r2SCAN meta-GGA gives Tl3AsSe3 [R3m] (P = 2 GPa) an a-axis length of 9.790 Å, a unit-cell parameter c of 7.043 Å, a density of 7.882 g/cm3, a mean nearest-neighbour (NN) spacing of 2.708 Å, a shortest center-to-vertex distance in the Tl coordination polyhedron of 3.131 Å and a relative volume change of -7.611 %. Experimentally, Tl3AsSe3 (R3m) at ambient pressure has a = 9.8, c = 7.08 Å and a density of 7.83 g/cm³. GLLB-SC predicts that SiO2 [P6422] has a computed VBM–CBM gap of 9.56 eV. As measured, SiO2 (amorphous) has a band gap of 8.9 eV (approximate). HSE06@PBE predicts that Sn3GeO8 [Pmmm] has a computed VBM–CBM gap of 2.53 eV. DFT (PBEsol) gives ScAg4 [I4/m] (at 4 GPa) a mean atomic volume of 16.6 A^3/atom. In the lab, ScAg4 (I4/m) at ambient pressure shows a volume of 17.58 Å³/atom (diffraction). GFN1-xTB (tight binding) predicts that CoNiSi4 (cobalt nickel silicide) [R-3m] (uniaxial [0001] strain of +0.75%) has an energy difference ΔE with respect to the unstrained lattice of 0.299 meV atom⁻¹ and a uniaxial stress (tension positive) of 0.846 GPa. r2SCAN meta-GGA predicts that a sheet of ReMoTe4 has an electron work function of 4.44 eV. DFT (PBEsol) gives Ga2Al2B3As7 [I-4m2] (remark: doubtful) a static k value of 14.0. PET-MAD-S 1.6 (machine-learned potential) predicts that SnSi5C3Ge3 [P3m1] (+0.5% uniaxial strain along [0001]) has an energy difference ΔE with respect to the unstrained lattice of 0.293 meV atom⁻¹ and a uniaxial stress (tension positive) of 1.173 GPa. PET-MAD-S 1.6 (machine-learned potential) predicts that TaNbCN [P3m1] (-3.6% isotropic strain within the (10-10) plane) has a wavenumber of the lowest-lying optical phonon at the Brillouin zone centre (negative if imaginary) of 103.6 1/cm. HSE06@PBE predicts that Cd4HgS2Te3 [Cm] (+2% biaxial strain in the (100) plane) has a computed VBM–CBM gap of 0.75 eV. rSCAN predicts that Ga5AlAs6 (gallium aluminum arsenide) [P3m1] has a ΔHf of -0.49 eV per atom. r2SCAN meta-GGA gives HfZr2CN2 [I4mm] (+1.6% isotropic strain within the (001) plane) a N(E) within ~0.2 eV of EF of 0.265 states/eV per atom. GW (G₀W₀@PBE) predicts that GeSiO4 [Cmmm] has a computed VBM–CBM gap of 4.72 eV. HSE06@PBE predicts that GeCO4 [C2] (using the SiCO4 cell parameters) has a computed minimum direct band gap of 6.230 eV. AM05 gives Pb2TiRuO6 (lead titanium ruthenium oxide) [Pmm2] (+1.6% isotropic strain within the (001) plane) (remark: doubtful: the k-mesh, or the interpolation on it, may be too coarse) a N(E) within ~0.2 eV of EF of 0.388 states/eV per atom and a spin polarization P close to the Fermi level of 10.98 %. DFT-LDA gives CuVSSe [Pmm2] (+0.5% isotropic strain within the (001) plane) a N(E) within ~0.2 eV of EF of 0.441 states/eV per atom, a ⟨vF⟩ of 2.544 10⁵ m/s, a spin polarization P close to the Fermi level of 99.03 %, a highest spin magnetic moment among all atomic sites of 2.205 μ_B, an energy difference ΔE with respect to the unstrained lattice of 0.214 meV atom⁻¹ and a mean in-plane normal stress in the tension-positive convention of 0.368 GPa. r2SCAN meta-GGA predicts that hcp Li has a mean atomic volume of 21.1 A^3/atom. Experiment gives Li (P63/mmc) a volume of 21.34 Å³/atom (78 K, diffraction). rev-vdW-DF2 predicts that CoSbO3 [P4mm] (-1.6% biaxial strain in the (001) plane) has a (001) out-of-plane strain of 1.323 %. SevenNet-0 (machine-learned potential) predicts that AlBN2 [P-62m] (remark: doubtful: it includes the strain energy of another functional's geometry) has a ΔHf of -0.95 eV per atom. MACE-MPA-0+D3(BJ) (machine-learned potential) predicts that HfZr3O8 [R-3m] has a mean atomic volume of 11.1 A^3/atom. DFT (PBE) gives intermetallic V3Cr3Ga2 [Pmm2] an a-axis length of 4.706 Å, a unit cell dimension b of 4.708 Å, a unit-cell parameter c of 4.675 Å, a density of 7.186 g/cm3 and a mean nearest-neighbour (NN) spacing of 2.380 Å. r2SCAN+rVV10 predicts that TiSiC2 [P-4m2] has a θD from the mean sound velocity of 654.1 K. DFT (PBEsol) predicts that AgCoO2 (silver cobalt oxide) [R-3m] (uniaxial [0001] strain of +1.5%) has an a-axis length of 2.831 Å, a unit-cell parameter c of 18.64 Å, a density of 7.652 g/cm3, a mean nearest-neighbour (NN) spacing of 1.958 Å, a shortest center-to-vertex distance in the Ag coordination polyhedron of 2.149 Å and a maximum first-shell Ag–neighbour separation r_max of 2.149 Å. Measurements on unstrained AgCoO2 (3-layer polytype, R-3m) find a = 2.873, c = 18.336 Å (powder). LAK gives Cu2SnWO6 (copper tin tungsten oxide) [R-3] a ΔHf of -1.65 eV per atom.